Within PBE0@PBE, Rb4HCl3 (space group P4/mmm) is found to have a calculated direct gap Eg,dir of 5.312 eV.
monoclinic Mg5CdTe6 (space group C2) ([010] axis strained uniaxially by -1%) was studied in DFT-r2SCAN, where its calculated direct gap Eg,dir equals 1.607 eV.
Within DFT-PBE, tetragonal ordered Sc0.6Ga0.4N (space group I4/mmm) ((001) in-plane biaxial strain of +2.4%, no out-of-plane cell relaxation) is found to have a calculated direct gap Eg,dir of 0.550 eV.
Within DFT-HSE06, rhombohedral ordered PbSe0.25Te0.75 (space group R-3m) (uniaxially strained by +3% along [11-20], zero transverse strain) is found to have a calculated direct gap Eg,dir of 1.178 eV.
Within DFT-PBEsol, monoclinic InSbSTe2 (space group Pm) (remark: doubtful: the gap is so narrow that the bands may be crossed or inverted) is found to have a calculated direct gap Eg,dir of 0.495 eV.
In the lab, unstrained CaTiO3 (orthorhombic perovskite, Pnma) shows a smallest direct gap of 3.5 eV (Gamma-Gamma, approximate). Within DFT-PBE, cubic calcium titanium oxide (space group Pm-3m) (ε_biax = +1% in the (001) plane) is found to have a calculated direct gap Eg,dir of 2.347 eV.
trigonal SnGa2CdO6 (space group P-3m1) (using the CdAl2SnO6 cell parameters) was studied in DFT-HSE06, where its calculated direct gap Eg,dir equals 0.984 eV.
Experiment gives Zn2SiO4 (willemite, R-3) a band gap of 5.4 eV. Within HSE06@PBE, zinc orthosilicate-II is found to have a calculated direct gap Eg,dir of 4.747 eV.
tetragonal scandium orthotantalate (space group P-4m2) was studied in DFT-PBE, where its calculated direct gap Eg,dir equals 2.932 eV.
HfZrTi2O8 (space group C222) (+1.5% biaxial strain in the (001) plane) was studied in B3LYP, where its calculated direct gap Eg,dir equals 4.068 eV.
As measured, In2O3 (cubic bixbyite, Ia-3) has a band gap of 2.7 eV (single crystal, photoemission). In2O3 (space group Pnma) was studied in HSE06@PBE (remark: doubtful: a single step from semilocal orbitals may not be sound here), where its calculated direct gap Eg,dir equals 0.648 eV.
Measurements on unstrained RbCl (Fm-3m) find a band gap of 8.3 eV. Within HSE06@PBE, CsCl-type rubidium chloride ((110) in-plane biaxial strain of +2.4%, no out-of-plane cell relaxation) is found to have a calculated direct gap Eg,dir of 6.282 eV.
Experiment gives Cd0.5Zn0.5S0.5Se0.5 (wurtzite, P63mc) a band gap of 2.43 eV (film, 300 K, optical transmission). Within DFT (LDA), CdZnSSe (space group P-6m2) is found to have a calculated direct gap Eg,dir of 0.954 eV.
Within DFT-r2SCAN, cubic YAgCs2F6 (space group Fm-3m) is found to have a calculated direct gap Eg,dir of 4.093 eV.
Rb2PbO2 (space group P212121) was studied in DFT-PBEsol, where its calculated direct gap Eg,dir equals 2.474 eV.
orthorhombic MoW2O9 (space group Cmmm) (external pressure of 2.5 GPa) was studied in RPBE, where its calculated direct gap Eg,dir equals 0.932 eV.
Within rev-vdW-DF2, monoclinic GeHf5N8 (space group Pm) is found to have a calculated direct gap Eg,dir of 1.435 eV.
In the lab, CuGaO2 (Pna21) shows an optical gap of 1.47 eV (at an unstated temperature, by diffuse reflectance, on a powder). Within HSE06+D3(BJ), 2H-copper(I) gallium oxide (space group P63/mmc) (ε_biax = -0.8% in the (0001) plane) is found to have a calculated direct gap Eg,dir of 3.570 eV.
Within DFT-r2SCAN, GeSc2SeTe3 (space group Imm2) (+4.5% biaxial strain in the (100) plane) is found to have a calculated direct gap Eg,dir of 0.954 eV.
Within vdW-DF-C09, tetragonal Sr6CN2Te (space group P4/mmm) (remark: doubtful: the gap is so narrow that the bands may be crossed or inverted) is found to have a calculated direct gap Eg,dir of 0.111 eV.
monoclinic Al3SbP2 (space group Cc) was studied in PBE0@PBE, where its calculated direct gap Eg,dir equals 2.493 eV.
cubic YAgCs2Cl6 (space group Fm-3m) was studied in RPBE, where its calculated direct gap Eg,dir equals 4.215 eV.
tetragonal ZrAl2CaO6 (space group P4/mmm) (using the SrAl2ZrO6 cell parameters) was studied in HSE06@PBE, where its calculated direct gap Eg,dir equals 4.390 eV.
Within DFT-HSE06, orthorhombic TiZrMgO5 (space group Amm2) (sheared by +4.5% between the [100] and [010] axes) is found to have a calculated direct gap Eg,dir of 4.791 eV.
Within HSE06@PBE, W3MoSe8 (space group P-6m2) (+1% biaxial strain in the (0001) plane, other dimensions held) is found to have a calculated direct gap Eg,dir of 1.824 eV.
In the lab, W0.5Mo0.5S2 (alloy, 2H, P63/mmc) shows a smallest direct gap of 1.94 eV (80 K, reflectance spectroscopy). Within optB88-vdW, orthorhombic ordered W0.5Mo0.5S2 (space group Pmma) is found to have a calculated direct gap Eg,dir of 1.465 eV.
Within DFT-HSE06, tetragonal ordered AlP0.75As0.25 (space group P-4m2) is found to have a calculated direct gap Eg,dir of 2.227 eV.
SnSi4Ge5 (space group Imm2) (+2% biaxial strain in the (001) plane, other dimensions held) was studied in GFN1-xTB (tight binding), where its calculated direct gap Eg,dir equals 0.209 eV.
Within PBE0, monoclinic GeSi2O6 (space group C2) is found to have a calculated direct gap Eg,dir of 7.414 eV.
monoclinic WSnO5 (space group Pm) (sheared by +5.4% between the [100] and [010] axes) was studied in PBE0@PBE (remark: doubtful: the cells may differ in a second way, such as a distortion that only some of them made, so their differences needn't come from the stated change), where its calculated direct gap Eg,dir equals 3.666 eV.
As measured, SnS2 (P-3m1) has a smallest direct gap of 2.88 eV (optical measurement). 4H-tin(IV) sulfide was studied in HSE06@PBE, where its calculated direct gap Eg,dir equals 2.348 eV.
Within GLLB-SC, Mg2Zn2SSe3 (space group P3m1) (+0.5% biaxial strain in the (0001) plane) is found to have a calculated direct gap Eg,dir of 3.261 eV.